First-principles data

inverse spinel magnesium thioindate in Imma was studied in vdW-DF-cx, where its bulk modulus equals 71 GPa. Within PBEsol, Reuss's bound at 300 K, on the crystal relaxed again in that, caesium (Cs) in Im-3m is found to have a bulk modulus of 2 GPa. Measurements on it find a bulk modulus of 2 GPa (298 K, isothermal). kagome CsTi₃Bi₅ was studied in r2SCAN+D4, Reuss's bound, as under hydrostatic pressure, where its bulk modulus equals 22 GPa. bismuthinite (Bi2S3) in Pnma was studied in r2SCAN+rVV10, under hydrostatic pressure, where its bulk modulus equals 34 GPa. As measured, Bi2S3 (Pnma) has a bulk modulus of 36.6 GPa (pressure-volume equation of state). Within AM05, Cr2AlC MAX phase in P63/mmc is found to have a bulk modulus of 205 GPa. As measured, it has a bulk modulus of 165 GPa (powder, synchrotron X-ray diffraction in diamond-anvil cell). Within revPBE+D3, Tb3Fe5O12 in Ia-3d is found to have a bulk modulus of 150 GPa. cadmium orthosilicate (Cd₂SiO₄) in Fddd (r²SCAN-relaxed geometry) was studied in RPA (remark: Reuss's bound; only a stand-in for this quantity), where its bulk modulus equals 122 GPa. Experimentally, it has a bulk modulus of 119.2 GPa (single crystal, 298 K, single-crystal X-ray diffraction in a diamond-anvil cell to 9.51 GPa). Within HSEsol, Cs₂W₃O₉(TeO₃) in P6₃ is found to have a bulk modulus of 59 GPa. potassium iodide (KI) in Fm-3m was studied in optB88-vdW, where its bulk modulus equals 14 GPa. When KI (Fm-3m) is measured, the bulk modulus is 12.2 GPa (adiabatic). Within PET-OMat, Reuss's bound at 300 K, on a structure that the potential relaxed and DFT didn't, euclase (BeAlSiO₄(OH)) is found to have a bulk modulus of 137 GPa. When BeAlSiO4(OH) (P21/c) is measured, the bulk modulus is 159 GPa (euclase, single crystal, isothermal, pressure derivative assumed 4, static compression). Within vdW-DF-cx, szomolnokite (FeSO4·H2O) in C2/c is found to have a bulk modulus of 51 GPa. As measured, it has a bulk modulus of 45 GPa (high-pressure diffraction). Within optB88-vdW, ScAlO3 perovskite in Pnma is found to have a bulk modulus of 215 GPa. Experiment gives it a bulk modulus of 218 GPa (GdFeO3-type perovskite, isothermal, from high-pressure compression).